{"compound": "rhombohedral Sr3Pd7Al2", "space_group": "R-3m", "method": "LDA", "electronic DOS in a window of about ±0.4 eV centered on the Fermi energy [states/eV per atom]": 0.384}
{"compound": "tetragonal ordered SrMg0.5Zn0.5", "space_group": "P4/mmm", "method": "LDA", "electronic DOS in a window of about ±0.4 eV centered on the Fermi energy [states/eV per atom]": 0.804}
{"compound": "orthorhombic Mg4La3Ag4", "space_group": "Immm", "method": "TASK", "electronic DOS in a window of about ±0.4 eV centered on the Fermi energy [states/eV per atom]": 0.720}
{"compound": "orthorhombic La2RhZn3", "space_group": "Pmm2", "system": "Pt dopant on a Rh site, 1 in 4", "method": "r2SCAN", "electronic DOS in a window of about ±0.4 eV centered on the Fermi energy [states/eV per atom]": 0.714}
{"compound": "ZrNiSi", "space_group": "Pnma", "system": "neutral Zr-on-Ni antisite, 24-atom cell", "method": "PBEsol", "electronic DOS in a window of about ±0.4 eV centered on the Fermi energy [states/eV per atom]": 0.570}
{"compound": "tetragonal Ru2PtCuAl2", "space_group": "P4/mmm", "system": "Ag dopant on a Pt site, 1 in 4", "method": "r2SCAN+SOC", "electronic DOS in a window of about ±0.4 eV centered on the Fermi energy [states/eV per atom]": 0.781}
{"compound": "CaAu4Al8Si", "space_group": "P4mm", "system": "Pt substituting for Au (site 4 of 4), 1 in 8", "method": "HSE06", "electronic DOS in a window of about ±0.4 eV centered on the Fermi energy [states/eV per atom]": 0.246}
{"compound": "cubic NbRuCu4", "space_group": "F-43m", "system": "Pd dopant on a Ru site, 25% Pd", "method": "AM05", "electronic DOS in a window of about ±0.4 eV centered on the Fermi energy [states/eV per atom]": 0.525}
{"compound": "tetragonal NbPd14Au", "space_group": "P4/mmm", "system": "neutral Pd-site vacancy (site 2 of 5), 32-atom cell", "method": "PBEsol", "electronic DOS in a window of about ±0.4 eV centered on the Fermi energy [states/eV per atom]": 1.125}
{"compound": "rhombohedral Mg3Pb4S7", "space_group": "R-3m", "system": "neutral Mg-site vacancy (site 2 of 2), 42-atom cell", "method": "PBEsol", "electronic DOS in a window of about ±0.4 eV centered on the Fermi energy [states/eV per atom]": 0.294}
{"compound": "tetragonal BaRh2B2", "space_group": "I4/mmm", "system": "neutral Rh-site vacancy, 25-atom cell", "method": "r2SCAN+SOC", "electronic DOS in a window of about ±0.4 eV centered on the Fermi energy [states/eV per atom]": 0.345}
{"compound": "face-centered cubic Rh", "method": "rev-vdW-DF2", "electronic DOS in a window of about ±0.4 eV centered on the Fermi energy [states/eV per atom]": 1.411}
{"compound": "trigonal Ti6N2O", "space_group": "P-31m", "system": "Bi dopant on a Ti site, 5.56% Bi", "method": "PBEsol", "electronic DOS in a window of about ±0.4 eV centered on the Fermi energy [states/eV per atom]": 0.670}
{"compound": "tetragonal ZrAuAl2", "space_group": "P4/mmm", "system": "neutral Al-site vacancy, 32-atom cell", "method": "PBEsol", "electronic DOS in a window of about ±0.4 eV centered on the Fermi energy [states/eV per atom]": 0.450}
{"compound": "MoNiCu", "space_group": "P-6m2", "system": "neutral Ni vacancy, 36-atom cell", "method": "PBEsol", "electronic DOS in a window of about ±0.4 eV centered on the Fermi energy [states/eV per atom]": 0.495}
{"compound": "hexagonal Ti6TaSiC4", "space_group": "P-6m2", "method": "MS-B86bl", "electronic DOS in a window of about ±0.4 eV centered on the Fermi energy [states/eV per atom]": 0.446}
{"compound": "fct CoPt", "method": "r2SCAN", "electronic DOS in a window of about ±0.4 eV centered on the Fermi energy [states/eV per atom]": 0.830, "spin polarization around the Fermi energy [%]": -63.44, "highest spin magnetic moment among all atomic sites [Bohr magnetons]": 2.159, "experimental value": "ordered moment = 1.7 μB (for Co, on a powder)"}
{"compound": "Zr2Pt4S6AsSe5", "space_group": "Cm", "system": "far pair", "method": "r2SCAN", "electronic DOS in a window of about ±0.4 eV centered on the Fermi energy [states/eV per atom]": 0.196}
{"compound": "tetragonal Hf4RhZn", "space_group": "P4/mmm", "system": "Nb dopant on a Hf site (13-fold site), 1 in 16", "method": "AM05", "electronic DOS in a window of about ±0.4 eV centered on the Fermi energy [states/eV per atom]": 0.672}
{"compound": "orthorhombic ordered Mg2.5Zn0.5Ag", "space_group": "Pbam", "system": "neutral Mg-site vacancy (next to 4 Ag, 8 Mg and 2 Zn), 32-atom cell", "method": "HSE06", "electronic DOS in a window of about ±0.4 eV centered on the Fermi energy [states/eV per atom]": 0.261}
{"compound": "rhombohedral Ge2Si7C", "space_group": "R3m", "system": "neutral Si-site vacancy (site 1 of 7), 30-atom cell", "method": "r2SCAN-L", "electronic DOS in a window of about ±0.4 eV centered on the Fermi energy [states/eV per atom]": 0.137}
{"compound": "monoclinic Nb3CrFe8", "space_group": "Cm", "system": "Au dopant on a Fe site (site 1 of 4), 1 in 24", "method": "r2SCAN", "remark": "doubtful", "electronic DOS in a window of about ±0.4 eV centered on the Fermi energy [states/eV per atom]": 0.912, "spin polarization around the Fermi energy [%]": 7.63, "total spin moment ms of the cell [Bohr magnetons]": 15.9, "highest spin magnetic moment among all atomic sites [Bohr magnetons]": 3.280}
{"compound": "tetragonal CaZn2Al2", "space_group": "P4/nmm", "system": "Sn dopant on a Zn site (5-fold site), 25% Sn", "method": "LDA", "electronic DOS in a window of about ±0.4 eV centered on the Fermi energy [states/eV per atom]": 0.287}
{"compound": "BaPd5", "space_group": "P6/mmm", "system": "Zn substituting for Pd (8-fold site), 1 in 30", "method": "HSE06", "electronic DOS in a window of about ±0.4 eV centered on the Fermi energy [states/eV per atom]": 0.587}